First-principles data

| Crystal | Space group | Case | expt. | Method | Volume [Å³ per atom] |
|---|---|---|---|---|---|
| tetragonal ordered Si0.25Ge0.75O2 | P-4 | -1.2% biaxial strain in the (001) plane | - | HSE06 | 15.9 |
| CdO | P63mc | - | CdO (Fm-3m): volume = 12.94 Å³/atom (diffraction) | PET-OMat-S (machine-learned potential) | 17.1 |
| tetragonal ZnBe2MgS4 | P-42m | +2% biaxial strain in the (001) plane | - | SOGGA | 17.5 |
| monoclinic GaIn3As3Sb | Pm | - | - | PET-MAD-S 1.6 (machine-learned potential) | 28.6 |
| trigonal ZnCdSSe | P3m1 | -2.4% biaxial strain in the (0001) plane | - | HSE06 | 23.6 |
| TlBiTe2 | R3m | - | - | PBEsol | 34.3 |
| tetragonal B3As2Sb | I-4m2 | -2% biaxial strain in the (001) plane | - | PET-OMAD-S (machine-learned potential) | 14.6 |
| monoclinic Zn4S2SeTe | Pm | - | - | PBEsol+D3(BJ) | 21.3 |